Crystal & Space group & Case & Functional & Remark & E_vac − E_VBM [eV] & observed \\
\hline
CuInSe2 & R3m & (11-20) surface, 8.2 Å film & r²SCAN & - & 4.91 & CuInSe2 (I-42d): ionisation energy 5.65 eV (single crystal, (011) face, photoelectron spectroscopy) \\
SnGeSiN₄(010) surface & P2₁/m & 7.9 Å thick & GGA-PBE & - & 5.69 & - \\
ScIn3Te4 & I-42m & (100) surface, 4.1 Å film & LDA & - & 5.20 & - \\
thallium arsenic selenide(112̄0) surface & R3m & 9.7 Å thick & revPBE & - & 4.41 & - \\
gallium aluminum phosphide GaAl₄P₅ & R3m & (112̄0) slab, 7.8 Å thick & SCAN & - & 5.97 & - \\
silver thallium selenide AgTlSe & Pnma & (010) slab, 4.6 Å thick & r²SCAN & - & 4.04 & - \\
InBP₂(112̄0) surface & R3m & 7.3 Å thick & GGA-PBE & - & 5.05 & - \\
rock-salt zinc oxide(110) surface & - & 6.0 Å thick & GGA-PBE & - & 5.19 & ZnO (P63mc): ionisation energy 8 eV (approximate) \\
Ga₂GeSiO₇(010) surface & Cm & 4.1 Å thick & PBE+D3(BJ) & - & 6.23 & - \\
SnSiO₄(010) surface & P2₁/c & 6.8 Å thick & HSE & - & 9.12 & - \\
magnesium cadmium selenide MgCd₄Se₅ & R3m & (112̄0) slab, 8.7 Å thick & PBEsol+D3 & - & 5.82 & - \\
ScSbSe₂S & - & sheet & GGA-PBEsol & doubtful & 5.00 & - \\
CdI2-type hafnium diselenide & - & sheet, 1 layer thick & HSE06@PBE & - & 5.91 & - \\
gamma-stannous fluoride(001) surface & - & 12.4 Å thick & HSE & - & 6.29 & - \\
InGaPAs & P3m1 & (11-20) surface, 6.2 Å film & HSE06@PBE & - & 5.77 & - \\
indium gallium antimonide InGaSb₂ & P3m1 & (112̄0) slab, 6.8 Å thick & HSE & - & 5.29 & - \\